With DFT (r2SCAN), we obtain for Ta5W (P-3m1) (at 16 GPa) a unit-cell parameter a of 4.537 Å, a c-axis length of 5.554 Å, a mass density of 18.25 g/cm3, a nearest-neighbor distance averaged over all atoms of 2.767 Å, a min. Ta–1NN distance of 2.766 Å and a longest Ta–neighbour distance in the first coordination sphere of 3.230 Å.
Calculations on Sc4Se3SCl4 (Fmm2) with rVV10 yield a formation energy of -2.03 eV atom⁻¹.
Calculations on γ-indium(II) selenide (R3m) (-1% (0001) biaxial strain) with r2SCAN+D3(BJ) yield an ε⊥ (normal to the (0001) plane) of 0.764 %.
Calculations on Ga2AlAs2Sb5 (R3m) with DFT-LDA yield a formation energy of 0.06 eV atom⁻¹.
With DFT (PBEsol), we obtain for WMoSn (I4/mmm) (at 4.5 GPa) a density of states within about 0.2 eV of the Fermi energy of 0.316 states/eV per atom.
Calculations on Sn3Ge2Si (P3m1) with PET-OMat-S (machine-learned potential) yield a formation energy of 0.08 eV atom⁻¹.
Calculations on Mg2AgInSe4 (I-42m) with DFT-LDA yield a cell volume per atom of 25.9 Å3/atom.
Calculations on IrRhPt10 (C2/m) (+4.5% (001) biaxial strain) with DFT (r2SCAN) yield a min. optical phonon freq. at Γ (imag. as negative) of 66.29 cm⁻¹.
Calculations on YScGe2O7 (C2) with DFT (PBEsol) yield a cell volume per atom of 13.0 Å3/atom.
Calculations on NaHgSbS4 (I-4) with hybrid DFT (HSE06) yield a min. optical phonon freq. at Γ (imag. as negative) of 38.69 cm⁻¹.
With DFT (PBEsol), we obtain for Sn2S5 (C2/m) a K0 of 19 GPa.
With DFT (r2SCAN), we obtain for LaZrCo2Ge2 (P-3m1) a min. optical phonon freq. at Γ (imag. as negative) of 101.3 cm⁻¹.
Calculations on AuAlS2 (R-3m) with rev-vdW-DF2 yield a formation energy of -0.84 eV atom⁻¹.
Calculations on Ca2VO3 (Immm) (under uniaxial strain of -0.8% in the [010] direction) with HISS yield a max. atomic spin moment ms of 2.462 μ_B, a strain-induced change in total energy of 0.681 meV atom⁻¹ and a uniaxial stress σ (positive in tension) of -2.238 GPa.
With DFT (PBEsol), we obtain for tricalcium dinitride (P-3m1) (+2.4% (10-10) biaxial strain) a strain-induced change in total energy of 3.173 meV atom⁻¹ and an average of the two in-plane principal stresses (tension taken as positive) of 1.291 GPa.
Calculations on AuCd-type MoPt (-0.8% (010) biaxial strain) with MS-PBEl yield a cell volume per atom of 14.8 Å3/atom.
With LAK, we obtain for CsBe4P3 (P4/mmm) (under uniaxial strain of +2% in the [100] direction) a calculated E_gap of 1.13 eV.
With HSE12s+SOC, we obtain for Hf2CB (I41/amd) (fixed Hf2CN cell) a density of states within about 0.2 eV of the Fermi energy of 0.266 states/eV per atom.
With SCAN+rVV10, we obtain for Al4TeSeS2Br4 (P1) a hole effective mass mh* harmonically averaged over directions of 1.253 m₀ and a ΔE_mix vs. P-1 Al2SeSBr2 and P-1 Al2TeSBr2 of 4.928 meV atom⁻¹.
With r2SCAN0, we obtain for MgLi2SiTe4 (I-42m) (uniaxial ε_[100] = +2%, ε⊥ = 0) a calculated E_gap of 3.08 eV.
With DFT (PBEsol), we obtain for CdIn2SeTe3 (P1) (remark: doubtful) a direction-averaged optical dielectric constant of 9.997 and a static refractive index n(0) averaged over directions of 3.162.
With DFT (PBEsol), we obtain for Cu2CdSiO4 (C2/m) (remark: without LO-TO splitting) a highest optical phonon frequency at Γ of 753 cm⁻¹.
Calculations on PbClBr (P4/nmm) with DFT (r2SCAN) (remark: without LO-TO splitting) yield a highest optical phonon frequency at Γ of 174 cm⁻¹.
With CAM-B3LYP, we obtain for Sn2TiS2Se4 (P-3m1) ((0001) in-plane biaxial strain of +3%, no out-of-plane cell relaxation) a calculated E_gap of 3.41 eV.
With LDA+U, we obtain for α-PtO2 (P-3m1) a cell volume per atom of 10.8 Å3/atom.
Calculations on Mg2HgZn2Te5 (R3m) (at 2 gigapascals) with PET-OMAD-S (machine-learned potential) yield a cell volume per atom of 30.0 Å3/atom.
Calculations on PdNiGeSi (Pmc21) with OFR2 yield a cell volume per atom of 13.9 Å3/atom.
Calculations on TaPt2 (Cmcm) (under uniaxial strain of -1.5% in the [100] direction) with hybrid DFT (HSE06) (remark: without LO-TO splitting) yield a highest optical phonon frequency at Γ of 192 cm⁻¹.
With DFT (PBEsol), we obtain for LiHgBiF6 (P3) a calculated E_gap of 3.06 eV.
With rVV10, we obtain for boron nitride (P-6m2) (under uniaxial strain of +1.5% in the [0001] direction) (remark: without LO-TO splitting) a highest optical phonon frequency at Γ of 1328 cm⁻¹. Experiment gives unstrained BN (hexagonal, AA' stacking, P63/mmc) a highest zone-centre phonon of 1366 cm⁻¹ (Raman spectroscopy).
Calculations on TiCuCoAl (F-43m) with SCAN (remark: doubtful: a missing or small moment may come from starting with too little spin, or none) yield a formation energy of -0.47 eV atom⁻¹.
With DFT (r2SCAN), we obtain for KLaIn2I6 (R3) a mass density of 3.975 g/cm3, a nearest-neighbor distance averaged over all atoms of 3.269 Å, a unit-cell parameter a of 8.715 Å, a c-axis length of 22.27 Å and an In-site bond length averaged over the 6 nearest neighbours of 3.498 Å.